AlVO4 [P2/c] (at 3 GPa) was studied in optPBE-vdW, where its computed VBM–CBM gap equals 1.44 eV. Within r²SCAN, InVO4 [Cmcm] is found to have a mean atomic volume of 13.6 Å³ per atom. In the lab, it shows a volume of 13.53 Å³/atom (diffraction).